Simulation summary

Formula & Symmetry & Method & Remark & Result & measured \\
\hline
RbPbBr3 & Cmcm & HSE06 hybrid DFT & - & computed least direct gap 3.64 eV; computed band gap with spin-orbit coupling 2.75 eV & - \\
Li2ZnGeO4 & Pc & HSE06 hybrid DFT & - & computed least direct gap 5.05 eV & - \\
Ho2Te3 & Fddd & HSE06 hybrid DFT & 4f levels left out & computed least direct gap 1.09 eV; computed band gap with spin-orbit coupling 0.78 eV & - \\
CdMoTeO6 & P-421m & r²SCAN+U+rVV10 & - & computed least direct gap 3.57 eV & band gap = 3.59 eV (tetragonal) \\
Zn2P2S6 & C2/m & HSE06+D3 & - & computed least direct gap 3.52 eV; density 3.38 g/cm³; energy above competing phases -20 meV/atom & density = 3.207 g/cm³ (monoclinic, calculated from X-ray cell) \\
ZnCoFe4O8 & R3m & HSE06 hybrid DFT & - & computed least direct gap 2.14 eV & - \\
Ca7Cd(O2)8 & P1 & r²SCAN0 & - & computed least direct gap 6.08 eV; density 3.67 g/cm³; energy above competing phases 63 meV/atom & - \\
Ba3Sr4O7 & R-3m & HSE06 hybrid DFT & - & computed least direct gap 4.05 eV; computed band gap with spin-orbit coupling 4.00 eV & - \\
pyrochlore La2Ti2O7 & Fd-3m & r²SCAN+rVV10 & - & computed least direct gap 3.29 eV & La2Ti2O7 (monoclinic perovskite, P21): band gap = 3.8 eV \\
ZnHfO3 & R-3 & HSE06 hybrid DFT & - & computed least direct gap 5.99 eV; computed band gap with spin-orbit coupling 5.74 eV & - \\
BaCuN & C2/c & HSE06 hybrid DFT & - & computed least direct gap 0.56 eV; computed band gap with spin-orbit coupling 0.56 eV & - \\
AgCu2PSe4 & P-42m & HSE06 hybrid DFT & - & computed least direct gap 1.64 eV; computed band gap with spin-orbit coupling 1.64 eV; density 3.95 g/cm³; energy above competing phases 104 meV/atom & - \\
InSbO3 & Pna21 & HSE06 hybrid DFT & - & computed least direct gap 3.86 eV & - \\
wurtzite-derived ZnSiN2 & - & HSE06+D3 & - & computed least direct gap 5.35 eV; density 5.02 g/cm³ & - \\
PbC2O4 & C2/c & HSE06 hybrid DFT & - & computed least direct gap 4.32 eV & - \\
CsAgSe4 & P212121 & HSE06 hybrid DFT & - & computed least direct gap 2.11 eV; computed band gap with spin-orbit coupling 2.05 eV & band gap = 1.63 eV (optical diffuse reflectance) \\